## tetragonal NbMoCr2N2 (space group P4mm)
DFT (PBE) results
elastic tensor component C33: 509.0 GPa
elastic tensor component C44: 104.5 GPa
Poisson's ratio (Voigt–Reuss–Hill average): 0.281
longitudinal sound velocity vl (polycrystalline): 7.764 km/s
speed of sound (shear waves, polycrystal): 4.287 km/s
Debye temperature from elastic constants: 640.3 K

## InGaAlAs3 (space group P3m1), (11-20) surface, 10.4 Å film
SCAN results
E_vac − E_VBM: 5.24 eV

## CuAl2-type Ta2Ni
DFT (LDA) results
atomic volume: 14.9 A^3/atom
experimental value: volume 15.55 Å³/atom (diffraction)

## rhombohedral Ga2Al3P4As (space group R3m), (11-20) facet, t_film = 7.8 Å
vdW-DF-C09 results
EA: 4.22 eV

## tetragonal Cd2MgZnTe4 (space group I-4)
PET-MAD-S 1.6+D3(BJ) (machine-learned potential) results
bulk modulus K: 42 GPa

## tetragonal YCoGa5 (space group P4/mmm)
DFT (PBE) results
a: 4.227 Å
c-axis lattice parameter: 6.840 Å
experimental value: a = 4.213, c = 6.793 Å (HoCoGa5-type tetragonal, single crystal, 296 K, single-crystal X-ray diffraction)

## trigonal MgCdHgSe3 (space group P3m1), neutral Mg-site vacancy, 24-site supercell
revPBE results
remark: doubtful: the moment doesn't fit the electron count, so bands are partly filled on this k-mesh
computed largest spacing between adjacent energy levels near the Fermi level: 0.491 eV
computed E_LUMO − E_HOMO: 0.000 eV

## monoclinic In2Sb2Se3Te3 (space group Cm), two-dimensional (2D) nanosheet, 2 layers thick
PBE+D3(BJ) results
mean nearest-neighbour (NN) spacing: 2.826 Å
vertical distance between the top and bottom atoms: 16.52 Å
mean interlayer d-spacing: 9.492 Å